DFT results

Compound & Symmetry & Case & lab value & Functional & Remark & Volume [Å³ per atom] \\
\hline
tetragonal Ag-Ru compound AgRu3 & I4/mmm, No. 139 & - & - & PET-OMat-S (machine-learned potential) & - & 15 \\
cubic gallium monoarsenide & - & at 6 GPa & GaAs (F-43m) at ambient pressure: volume = 22.59 Å³/atom (diffraction) & PET-OMAD-S (machine-learned potential) & - & 21 \\
cubic rubidium hexafluorogermanate & - & - & Rb2GeF6 (P63mc): volume = 16.35 Å³/atom (diffraction) & r2SCAN meta-GGA & doubtful & 17 \\
trigonal ordered Mg0.5Hg0.5Se & P3m1, No. 156 & - & - & DFT (PBE) & - & 29 \\
fergusonite yttrium orthoniobate & - & - & volume = 12.36 Å³/atom (diffraction) & DFT (PBEsol) & - & 12 \\
tetragonal ordered CdS0.5Se0.5 & P-4m2, No. 115 & ε_biax = -1.6% in the (001) plane & - & revTPSS & - & 27 \\
2H-carborundum & P6_3mc, No. 186 & at 10 GPa & SiC (P63mc) at ambient pressure: volume = 10.34 Å³/atom (diffraction) & DFT (PBEsol) & - & 10 \\
zinc blende cadmium(II) selenide & - & - & CdSe (P63mc): volume = 28.05 Å³/atom (diffraction) & bond-order (force field) & - & 28 \\